DFT results

PET-OMat-S (machine-learned potential) gives CuPt-ordered GaInAs2 (space group R3m) a volume of 26.8 Å³/atom. DFT-r2SCAN predicts that orthorhombic GaIn2AsSb2 (space group Imm2) ((010)-plane biaxial strain: +3.6%, cell clamped out of plane) has an energy relative to the unstrained cell of 26.77 meV/atom and a mean in-plane stress, positive in tension of 3.600 GPa. rev-vdW-DF2 gives trigonal Ga3InN3Sb (space group P3m1) a volume of 16.0 Å³/atom. PET-OMat-S (machine-learned potential) gives RuCo2Ni (space group P4/mmm) (remark: not the ground state) a bulk modulus of 174 GPa. PET-OMat-S+D3(BJ) (machine-learned potential) predicts that W2Se3Te (space group P3m1) (+2% biaxial strain in the (0001) plane) has an energy relative to the unstrained cell of 10.41 meV/atom and a mean in-plane stress, positive in tension of 3.857 GPa. PET-OMAD-S+D3(BJ) (machine-learned potential) predicts that InGaO3 (space group R-3) (+2.4% biaxial strain in the (0001) plane) has a volume of 11.3 Å³/atom. Experimentally, unstrained InGaO3 (P63/mmc) has a volume of 11.42 Å³/atom (diffraction). DFT-PBE predicts that orthorhombic AgMo (space group Cmmm) has a volume of 16.6 Å³/atom. DFT-PBEsol predicts that monoclinic NaOH (space group P21/m) has a shortest distance from Na to its first shell of neighbours of 2.314 Å and a longest distance from Na to its first shell of neighbours of 2.763 Å. DFT (LDA) predicts that rhombohedral Cu3Pt (space group R-3m) has a density of states within about 0.2 eV of the Fermi level of 0.334 states/eV per atom and a mean Fermi velocity of 8.665 10⁵ m/s. DFT-PBE predicts that In3V3N8 (space group Pm) (+2.4% biaxial strain in the (001) plane) has an energy relative to the unstrained cell of 8.039 meV/atom and a mean in-plane stress, positive in tension of 3.678 GPa. DFT-PBEsol predicts that In3GaO6 (space group R32) has an energy relative to the R3 order of 0.960 meV/atom. DFT-r2SCAN predicts that rhombohedral WTiCN (space group R3m) (at a pressure of 3 GPa) has a volume of 10.0 Å³/atom.